Simulation summary

Compound  Space group  Case  Functional  Remark  Atomic volume [Å³ per atom]  experimental value
Rb3TeF  Pm-3m  -  LDA  -  30.7  -
Ca2HfZrP4  P2/m  -  r2SCAN  -  21.1  -
Hf4W  I4/m  -  HSEsol  -  20.8  -
Pb4MgS3Se2  I4mm  -  PBEsol  -  25.4  -
GaAl5P5As  Cm  +2% (001) biaxial strain  r²SCAN+D3(BJ)  -  21.2  -
LaTi2In3  P4/mmm  -  PBEsol  -  22.1  -
Y2BiO2  I4/mmm  +4.5% uniaxial strain along [100]  r²SCAN+SOC  -  20.4  -
tetragonal YC2  I4/mmm  +2% uniaxial strain along [110]  HISS  -  14.0  unstrained YC2 (I4/mmm): volume = 13.95 Å³/atom (diffraction)
Ti3Ir2NiGa3  P-62m  -  MACE-MPA-0 (machine-learned potential)  -  14.7  -
Sn3Ge3S2Se2Te2  Cm  -  HSE06  doubtful: it relaxed to a cell whose proportions differ from the given one's by over 8%  27.5  -
monogermane  I-43m  -  LDA  -  11.9  -
CsLaTeSe  R3m  -  r2SCAN  -  40.1  -